Computed values

optB88-vdW gives the aluminum lutetium oxide AlLuO₃ (P3̄m1, #164) a computed band-gap energy of 3.09 eV.
PBE gives ordered PbSi₀.₅Ge₁.₅ (P3m1, #156) an electronic DOS in a window of about ±0.2 eV centered on the Fermi energy of 0.156 states/eV per atom.
PBE gives dialuminum tritelluride (R3, #146) (+4.5% shear deformation between [11̄00] and [0001]) an average nearest-neighbor distance of 2.600 Å, a shortest Te–neighbor distance in the first coordination shell of 2.536 Å and a longest Te bond length in the first coordination shell of 3.019 Å.
PET-MAD-S 1.6+D3(BJ) (machine-learned potential) gives ordered Hf₀.₅Ti₀.₅S₂ (P3̄m1, #164) (+1.2% [0001] uniaxial strain) a lowest optical-branch frequency at the BZ center (negative for an imaginary mode) of 30.28 cm⁻¹.
PBEsol gives ordered In₁.₅Al₀.₅O₃ (R3, #146) ((112̄0) biaxial strain, ε = +0.5%) a computed lowest direct bandgap of 1.779 eV.
r2SCAN gives ordered Zr₀.₂₅Ti₀.₇₅Si (Cc, #9) a computed band-gap energy of 0.00 eV.
PBE gives ordered Zr₀.₇₅Hf₀.₂₅O₂ (I4̄2m, #121) a computed lowest direct bandgap of 4.222 eV.
r2SCAN gives intermetallic YNb (Pm3̄m, #221) an average Fermi velocity of 3.672 10⁵ m/s and a total energy with respect to the P6̄m2 structure of 151.7 meV/atom.
MACE-MPA-0+D3(BJ) (machine-learned potential) predicts that ordered LiCl₀.₂₅I₀.₇₅ (P3m1, #156) has a GH of 6.10 GPa, a Hill Young's modulus EH of 16.18 GPa, a c11 of 30.22 GPa, a c12 of 18.55 GPa, a c13 of 8.11 GPa and a c33 of 18.79 GPa.
Buckingham (force field) predicts that titanium(IV) oxide(B) ((001) biaxial strain, ε = -0.8%) has an E_strain of 1.876 meV/atom and a mean in-plane stress σ∥ (positive = tensile) of -3.197 GPa.
r2SCAN gives ordered Hf₀.₅Ti₀.₅O₂ (I4̄m2, #119) a direction-averaged hole mass mh (harmonic mean) of 2.501 m₀.
PBE gives the magnesium palladium arsenide Mg₃Pd₃As₄ (P4̄3m, #215) a mean atomic volume of 22.1 Å3/atom.
r²SCAN+D3(BJ) gives Bi₅SbSe₄Te₅ (P3m1, #156) a computed band-gap energy of 0.57 eV.
PBEsol predicts that ordered Hf₀.₅Ti₀.₅GeO₄ (C2/m, #12) ((010) biaxial strain, ε = +1%) has an electron effective mass of 0.46 m₀.
optB88-vdW predicts that OsSb2 (Pnnm) (+2% uniaxial strain along [100]) has a lowest optical-branch frequency at the BZ center (negative for an imaginary mode) of 89.06 cm⁻¹.
PBEsol predicts that ordered SnS₀.₅Te₀.₅ (P4/mmm, #123) has a mean atomic volume of 27.7 Å3/atom.
PBE predicts that Mg2TlAl (F-43m) (remark: doubtful) has an average Fermi velocity of 9.355 10⁵ m/s.
PW91 predicts that wurtzite aluminium nitride has an ε∞ (isotropic average) of 4.520, a static refractive index n(0) averaged over directions of 2.126 and a Δn (ne − no) of 0.049. In experiments on AlN (P63mc), the electronic permittivity is 4.6 and the refractive index is 2.15 (at 413.3 nm).
PET-OMat-S (machine-learned potential) gives intermetallic Ni₂AgSn (Fm3̄m, #225) a mean atomic volume of 14.7 Å3/atom.
PBE gives ordered Hf₀.₄Zr₀.₂Ti₀.₄N (Cm, #8) ((010) biaxial strain, ε = +2.4%) a mean atomic volume of 11.5 Å3/atom.
r²SCAN+D3(BJ) gives elemental sulfur (P3₁21, #152) a mean atomic volume of 24.9 Å3/atom. Experiment gives S (Fddd) a volume of 25.32 Å³/atom (diffraction).
PBEsol gives intermetallic FeCoNi₂ (Pmma, #51) ((001) biaxial strain, ε = -1.6%) a mean atomic volume of 10.3 Å3/atom.
MACE-MPA-0 (machine-learned potential) predicts that γ-titanium monoaluminide (P4/mmm, #123) (+1% [100] uniaxial strain) has an E_strain of 0.820 meV/atom and a uniaxial stress (tension positive) of 1.604 GPa.
SCAN gives L10 iron platinum (P4/mmm, #123) ((001) biaxial strain, ε = +1%) a mean atomic volume of 13.6 Å3/atom. Experimentally, unstrained FePt (P4/mmm) has a volume of 13.80 Å³/atom (diffraction).
PBEsol gives the niobium tungsten oxide Nb₃WO₈ (C2/m, #12) (+0.75% [010] uniaxial strain) a mean atomic volume of 11.5 Å3/atom.
AM05 gives Mg₃B₅C (Amm2, #38) ((010)-plane biaxial strain: +2.4%, cell clamped out of plane) a computed band-gap energy of 0.00 eV.
PBE+D3(BJ) predicts that AlB₅P₆ (P6̄2m, #189) (at a pressure of 4 GPa) has a cell parameter a of 5.724 Å, a cell parameter along the c axis of 6.216 Å, a ρ of 2.512 g/cm^3, an average nearest-neighbor distance of 1.882 Å, a shortest P–neighbor distance in the first coordination shell of 1.794 Å and a longest P bond length in the first coordination shell of 1.910 Å.
PBE gives In₃NPAs (Imm2, #44) a mean atomic volume of 23.7 Å3/atom.
PBE+D3(BJ) gives W2Mo2SSe7 (Cm) a computed lowest direct bandgap of 1.226 eV.
HSEsol gives the cesium niobium sulfide CsNbS₃ (Pm3̄m, #221) a computed band-gap energy of 0.00 eV.
PBEsol gives Al2O3 (R3m) a direction-averaged hole mass mh (harmonic mean) of 0.766 m₀.
GFN1-xTB (tight binding) predicts that C₃Si (P4̄m2, #115) ((001) biaxial strain, ε = +2%) has a mean atomic volume of 8.4 Å3/atom.